Calculated properties

Crystal; Space group; System; Functional; Remark; Result; experiment
CGe₂Pb₃; Cm, no. 8; -; r2SCAN meta-GGA; -; calculated band gap 0.00 eV; -
InGaSb2; P3m1; -; SevenNet-l3i5+D3(BJ) (machine-learned potential); -; volume 31.7 Å³/atom; -
HfN₂Ta; C2/m, no. 12; -; DFT (PBEsol); -; mean distance from the Ta site to its 6 nearest neighbours 2.237 Å; -
Sc2AuAlGe2; Pmm2; -; vdW-DF; -; density of states within about 0.2 eV of the Fermi level 0.510 states/eV per atom; -
Cd₂Co₃N₂Ni₃; Pmmm, no. 47; uniaxial strain ε = +4.5% along [100]; AM05; -; "density of states within about 0.2 eV of the Fermi level 0.911 states/eV per atom; spin polarisation near the Fermi level -43.10 %; largest spin moment on one atom 1.054 μB"; -
Mo₂N₄NbTi; Cm, no. 8; 1.5 GPa; DFT-LDA; -; calculated band gap 0.00 eV; -
CaO₄Zn₃; Amm2, no. 38; -; RPBE; -; volume 14.1 Å³/atom; -
Al₈Cr₄Sm; I4/mmm, no. 139; -; DFT (PBE); 4f levels left out; calculated gap between filled and empty bands at the mesh's k-points, which can be wider than the band gap (0 if under 0.1 eV) 0.00 eV; -
alpha-AlH₃; -; +2% [0001] uniaxial strain, lateral dimensions fixed; DFT (PBE); -; calculated smallest direct gap 2.031 eV; unstrained AlH3 (R-3c): optical gap 3.72 eV (powder, UV-vis diffuse reflectance absorption edge)
N₂SiZn; P6̄m2, no. 187; -; DFT (PBE); -; "elastic constant C44 110.9 GPa; Poisson's ratio (Hill average) 0.354; longitudinal speed of sound in a polycrystal 7.299 km/s; transverse speed of sound in a polycrystal 3.470 km/s; elastic Debye temperature 532.1 K"; -
BaHfO₆Ti₂; R32, no. 155; -; AM05; -; "density of states within about 0.2 eV of the Fermi level 0.404 states/eV per atom; spin polarisation near the Fermi level 44.25 %; largest spin moment on one atom 0.675 μB"; -
AgGaRe₂; P4/mmm, no. 123; -; DFT (PBE); -; volume 15.3 Å³/atom; -
PbSn3S8; Cmmm; -; SevenNet-0 (machine-learned potential); -; formation energy -0.13 eV/atom; -
wurtzite LaN; P63mc; -; r2SCAN meta-GGA; -; calculated smallest direct gap 1.751 eV; -
Al₃InN₄; I4/mmm, no. 139; uniaxial strain ε = -1.2% along [001]; HSE06@PBE; -; calculated band gap 3.60 eV; -
C₂SiTi; P3m1, no. 156; -; PET-OMat-S (machine-learned potential); -; "elastic constant C44 26.46 GPa; Poisson's ratio (Hill average) 0.335; longitudinal speed of sound in a polycrystal 8.627 km/s; transverse speed of sound in a polycrystal 4.295 km/s; elastic Debye temperature 628.9 K"; -
InGaSeTe; P-6m2; -; PBE+D3(BJ); doubtful; "elastic constant C44 8.84 GPa; Poisson's ratio (Hill average) 0.272"; -
Bi₂CoCrO₆; P4mm, no. 99; -; DFT (PBE); doubtful: it includes the strain energy of another functional's geometry; formation energy -1.21 eV/atom; -
InGaAl2N4; P-6m2; at 8 GPa; DFT-LDA; -; hole mass (harmonic mean over directions) 0.576 m_e; -
Al₂Si₂Sr; P3̄m1, no. 164; -; CHGNet 0.3.0 (machine-learned potential); -; volume 23.0 Å³/atom; -
BaBr₂Cl₄Cs₂Sn; I4/mmm, no. 139; -; r2SCAN meta-GGA; -; volume 40.6 Å³/atom; -
HfO₄Ti; I4̄m2, no. 119; 5 GPa; DFT-LDA; -; volume 12.0 Å³/atom; -
AlGa₃O₆; Cm, no. 8; -0.8% isotropic strain within the (001) plane; DFT (PBEsol); -; mean electron effective mass 0.28 m_e; -
ZrSiC2; R3m; on the lattice of TiSiC2; DFT (PBEsol); -; hole mass (harmonic mean over directions) 0.657 m_e; -
NiPt₃Si₄; P2₁/m, no. 11; shear strain of +1.2% between the [100] and [010] directions; PET-OMat-S (machine-learned potential); -; "energy relative to the unstrained cell 0.352 meV/atom; shear stress 0.661 GPa"; -
HfSi₄TaTi₂; Pmmm, no. 47; -; DFT (PBE); -; "lattice constant a 3.674 Å; lattice constant b 4.517 Å; lattice constant c 7.585 Å; density 7.487 g/cm³; mean distance to the nearest neighbour 2.627 Å"; -
AlNiCu; I4mm; -; MACE-MPA-0 (machine-learned potential); without LO-TO splitting; highest zone-center phonon frequency 291 cm-1; -
S₅Se₃W₄; Cm, no. 8; ordered Cm structure with 25% unlike-atom pairs; PBE+D3(BJ); -; formation energy -0.79 eV/atom; -
Co₂Si₂Y; I4/mmm, no. 139; -; DFT (PBE); doubtful: it includes the strain energy of another functional's geometry; formation energy -0.82 eV/atom; -
Br₂Cr; P3̄m1, no. 164; 3 GPa; rVV10; -; net magnetic moment 1.33 μB/atom; -
Hg₂Pb₂Se₃Te; Pm, no. 6; -; DFT (PBEsol); doubtful; hole mass (harmonic mean over directions) 0.208 m_e; -
GeSi3; P3m1; +1.5% biaxial strain in the (0001) plane; r2SCAN meta-GGA; -; lowest optical phonon at the zone centre (negative if imaginary) 94.13 cm⁻¹; -